DFT results

Experiment gives NpB2C (R-3m) an ordered moment of 1.05 μB (for Np, 4 K, 237Np Mössbauer spectroscopy). According to DFT-PBEsol, NpB2C (R-3m) has a D(E) averaged from about 0.4 eV below to about 0.4 eV above EF of 1.248 states/eV per atom, a spin polarization near the Fermi level of 70.60 % and a maximum local spin moment of 2.803 μB.
According to DFT-HSE06, monoclinic K2BaThS4 (P2/m) has a calculated largest energy gap near the Fermi level of 3.217 eV and a calculated occupied-unoccupied gap of 3.217 eV.
According to WC, cubic ordered Nb3Te0.5Se0.5 (Pm-3) has a D(E) averaged from about 0.4 eV below to about 0.4 eV above EF of 0.565 states/eV per atom.
According to DFT-HSE06, orthorhombic K3NbSe2Te2 (Fmm2) has a calculated bandgap energy of 2.0 eV.